First-principles data

We ran PBE0 on Rb2HfF6 (R-3) and found that its calculated minimum direct energy gap is 9.17 eV, its theoretical density is 2.88 g/cc and its decomposition energy ΔE<sub>d</sub> (compound minus competing phases) is 11 meV atom⁻¹.

We ran r²SCAN+rVV10 on CuFeO(OH)<sub>2</sub>F (P2<sub>1</sub>, #4) and found that its calculated minimum direct energy gap is 1.23 eV.

We ran r²SCAN0 on LuYCl<sub>6</sub> (R3, #146) and found that its calculated minimum direct energy gap is 7.66 eV and its theoretical density is 3.17 g/cc.

When Hf(AsO<sub>4</sub>)Cl (P4/n, #85) is calculated with HSE06, the calculated minimum direct energy gap is 6.16 eV.

When AgZn<sub>2</sub>InS<sub>4</sub> (I-4, #82) is calculated with r²SCANh, the calculated minimum direct energy gap is 2.09 eV, the theoretical density is 4.58 g/cc and the decomposition energy ΔE<sub>d</sub> (compound minus competing phases) is 13 meV atom⁻¹.

We ran HSE06 on Li<sub>3</sub>AlP<sub>2</sub> (Ibam, #72) and found that its calculated minimum direct energy gap is 2.43 eV. Experiment gives Li3AlP2 (Cmce) a band gap of 2.45 eV (powder, UV-Vis reflectance).

When KNaO (P-43m, #215) is calculated with HSE06, the calculated minimum direct energy gap is 3.31 eV, the theoretical density is 2.43 g/cc and the decomposition energy ΔE<sub>d</sub> (compound minus competing phases) is 60 meV atom⁻¹.

When Tl2CuNiCl6 (Cmmm) is calculated with r2SCAN, the calculated minimum direct energy gap is 0.43 eV.

We ran r2SCAN on CsNa4AuSn4 (I-4) and found that its calculated minimum direct energy gap is 0.93 eV.

When V<sub>2</sub>(PO<sub>4</sub>)<sub>2</sub>F<sub>3</sub> (I4mm, #107) is calculated with r²SCAN+U, the calculated minimum direct energy gap is 0.46 eV.

We ran r²SCAN+rVV10 on K<sub>2</sub>HgIBr<sub>3</sub> (P2<sub>1</sub>, #4) and found that its calculated minimum direct energy gap is 2.65 eV.

We ran HSE06 on zavaritskite (bismuth oxyfluoride) (P4/nmm, #129) and found that its calculated minimum direct energy gap is 4.50 eV. Measurements on it find a band gap of 3.4 eV.

When Y<sub>3</sub>AuO<sub>6</sub> (P-1, #2) is calculated with HSE06, the calculated minimum direct energy gap is 3.66 eV.

When NaVO<sub>3</sub> (sodium metavanadate) (Pnma, #62) is calculated with PBE, the calculated minimum direct energy gap is 2.99 eV. In the lab, NaVO3 (C2/c) shows a band gap of 3.1 eV (powder, 295 K, diffuse reflectance).

We ran r²SCANh on Na<sub>8</sub>Li<sub>3</sub>Au<sub>5</sub>O<sub>8</sub> (Pm, #6) and found that its calculated minimum direct energy gap is 3.14 eV and its theoretical density is 5.68 g/cc.

We ran HSE06 on Cs<sub>2</sub>NaGaF<sub>6</sub> (C2/m, #12) and found that its calculated minimum direct energy gap is 7.89 eV.